Compound & Symmetry & System & Theory & Remark & Result & measured \\
\hline
Cs2CaBr4 & I4/mmm & - & HSEsol & - & theoretical E_g 5.49 eV & - \\
TiVCl6 & Fdd2 & - & PBE & - & average volume per atom 25.2 Å³ per atom & - \\
TmPd4In3 & P4/mmm & - & PBE & - & shear modulus G 32.9 GPa; Young modulus 90 GPa & - \\
tetragonal LaRhP & I41md, no. 109 & - & r2SCAN & - & net magnetic moment μ 0.00 Bohr magnetons per atom & - \\
tetragonal RaAg2GeS4 & I-42m, no. 121 & - & DD-RSH-CAM with spin-orbit coupling & - & theoretical E_g^dir − E_g (DD-RSH-CAM) 0.69 eV & - \\
α-PbF2 & Pnma & - & r2SCAN & - & average volume per atom 16.2 Å³ per atom & volume 15.91 Å³/atom (diffraction) \\
orthorhombic KFeF4 & Cmcm, no. 63 & - & r2SCAN & - & theoretical density 3.11 g/cc; energy above the convex hull of competing phases -14 meV atom⁻¹; atomization energy per atom 4.33 eV atom⁻¹ & - \\
tetragonal Ta2Co & I4/mcm, no. 140 & - & r2SCAN & - & formation enthalpy -0.18 eV atom⁻¹ & - \\
orthorhombic FeCoPt2 & Imm2, no. 44 & - & r2SCAN+rVV10 & - & theoretical density 15.54 g/cc; energy above the convex hull of competing phases 37 meV atom⁻¹; atomization energy per atom 5.79 eV atom⁻¹; Fermi-level density of states 0.52 per eV per atom & - \\
monoclinic Rb2NaAu3Bi2 & P21/m, no. 11 & - & r2SCAN+rVV10 & - & shear modulus G 9 GPa; Young modulus 24 GPa & - \\
monoclinic VF4 & P21/c, no. 14 & - & r2SCAN & - & net magnetic moment μ 0.00 Bohr magnetons per atom & - \\
UB2O6 & C2 & - & r2SCAN+rVV10 & - & theoretical density 5.25 g/cc; atomization energy per atom 6.85 eV atom⁻¹ & UB2O6 (C2/c): density 5.1 g/cm³ (calculated from X-ray cell, X-ray diffraction) \\
Na2CdCl4 & Imma & - & r2SCAN & - & theoretical E_g 4.35 eV & - \\
orthorhombic LiBF4 & F222, no. 22 & - & r2SCAN & - & theoretical density 1.58 g/cc; energy above the convex hull of competing phases 33 meV atom⁻¹; atomization energy per atom 5.03 eV atom⁻¹ & LiBF4 (orthorhombic): density 1.967 g/cm³ \\
tetragonal KCoO2 & P41212, no. 92 & - & r2SCAN & - & average volume per atom 15.2 Å³ per atom & KCoO2 (P4/nmm): volume 14.36 Å³/atom (diffraction) \\
orthorhombic Sr2Fe3O6Cl & Fmm2, no. 42 & - & r2SCAN & - & largest atomic magnetic moment 3.50 μB; net magnetization 0.00 T; energy by which FM order is favored over the best competing order -451 meV per magnetic atom & - \\
orthorhombic Mg6PtO8 & Pmmm, no. 47 & - & r2SCAN & - & average volume per atom 10.1 Å³ per atom & - \\
monoclinic Si3O5(OH)2 & C2, no. 5 & - & r2SCAN+rVV10 & - & ε_s 4.3 & - \\
U2OsC3 & Immm & - & r2SCAN & - & formation enthalpy -0.23 eV atom⁻¹ & - \\
trigonal Hf9Ge5Te7 & P3m1, no. 156 & - & r2SCAN+rVV10 & - & theoretical E_g 0.00 eV & - \\
orthorhombic Ca2VO4 & Cmce, no. 64 & - & r2SCAN+U & the magnetic order is undecided & largest atomic magnetic moment 0.76 μB; net magnetization 0.00 T; energy by which FM order is favored over the best competing order -1 meV per magnetic atom & - \\
rhombohedral CuReO4 & R3, no. 146 & - & r2SCAN & - & formation enthalpy -1.36 eV atom⁻¹ & - \\
Bi2Nb3Te5 & I-43m & - & HSE06 & - & theoretical E_g 0.93 eV & - \\
tetragonal AgBa2InO4 & P4/mmm, no. 123 & - & HSE06 & - & theoretical minimum direct band gap 3.30 eV & - \\
orthorhombic FeCrF7 & Imma, no. 74 & transition: Néel & r2SCAN+U fit to orders & - & Curie-Weiss temperature from energy mapping -181 K; spin-wave bandwidth (total-energy mapping method) 19 meV; magnon speed from a fit to the energies of magnetic configurations 7.1 km/s & - \\
K2Ag(SeO4)2 & C2/m & - & r2SCAN & - & theoretical minimum direct band gap 0.94 eV & - \\
orthorhombic MnNi3N & Pmmm, no. 47 & - & r2SCAN+rVV10 & - & average volume per atom 10.4 Å³ per atom & - \\
tetragonal GaNbO4 & P-421m, no. 113 & - & DD-RSH-CAM with spin-orbit coupling & - & theoretical E_g 4.33 eV & - \\
orthorhombic AgBiPo2 & Pnma, no. 62 & - & r2SCAN+rVV10 & - & net magnetic moment μ 0.00 Bohr magnetons per atom & - \\
NiPtTe3 & R-3m & - & r2SCAN+rVV10 & - & formation enthalpy -0.30 eV atom⁻¹ & - \\
CHNCl4 & P-1 & - & r2SCAN+D4 & - & formation enthalpy -0.18 eV atom⁻¹ & - \\
tetragonal Ra3PbO5 & I4/mcm, no. 140 & - & r2SCAN & - & theoretical density 8.72 g/cc; energy above the convex hull of competing phases 79 meV atom⁻¹; atomization energy per atom 4.51 eV atom⁻¹ & - \\